First-principles data

Compound	Space group	Case	Functional	Remark	Atomic volume [Å3/atom]	experiment
PdIn2	R-3m	-	OFR2	-	20.4	-
Ag2CdSiS4	I-42m	-	r2SCAN+SOC	-	22.3	-
TlSe-type In0.5Ga0.5Te	-	-	MACE-MPA-0 (machine-learned potential)	-	31.4	-
ZnS	P3m1	+0.8% biaxial strain in the (0001) plane	SevenNet-l3i5 (machine-learned potential)	-	20.5	unstrained ZnS (8-layer polytype, P63mc): volume = 19.71 Å³/atom (diffraction)
EuGe2-type BaSi2	-	+1.2% uniaxial strain along [0001]	WC	-	24.8	unstrained BaSi2 (P-3m1): volume = 25.20 Å³/atom (diffraction)
ordered In0.25Ga0.75Sb0.25As0.75	Pm	-	r2SCAN+rVV10	-	25.3	-
ZrSSe	P3m1	+1% biaxial strain in the (0001) plane	r2SCAN+D3(BJ)	-	24.5	-
TaMoRuPt	Pmmm	-	PET-MAD-S 1.6 (machine-learned potential)	-	15.3	-
ZnAs2	P-3m1	-	r2SCAN	-	18.9	ZnAs2 (P21/c): volume = 23.29 Å³/atom (diffraction)
CuAgZnSiSTe3	P1	-	r2SCAN	-	25.7	-
TiTaAl	P63/mmc	-	r2SCAN	-	16.6	-
B4AsN3	P-43m	-	vdW-DF3-opt2	-	7.8	-
CoSc3N	Pm-3m	-	SCAN	doubtful	16.6	-
Be3Zn3S4Te2	P3m1	-	r2SCAN	-	19.7	-
BaCo2Si2	I4/mmm	-	r2SCAN	-	18.7	-
ordered In0.4Ga0.6P	I-4m2	-	PET-MAD-S 1.6+D3(BJ) (machine-learned potential)	-	22.0	-
RbMg4P3	P4/mmm	-	r2SCAN	-	24.3	-
RaSnF6	R-3	-	PBEsol	-	15.5	-
LiPd2Si	Fm-3m	-	MACE-MPA-0 (machine-learned potential)	-	13.2	-
Pt5Ag4	I4/mmm	-	HISS	-	15.9	-
GaBP2	R3m	-	optPBE-vdW	-	16.3	-
YGa3N4	R3m	-	r2SCAN	-	12.9	-
ScMo5	C2/m	+0.75% biaxial strain in the (001) plane	HSEsol	-	15.9	-
ordered In0.6Al0.4P0.4Sb0.6	R3m	-	PBEsol	-	28.6	-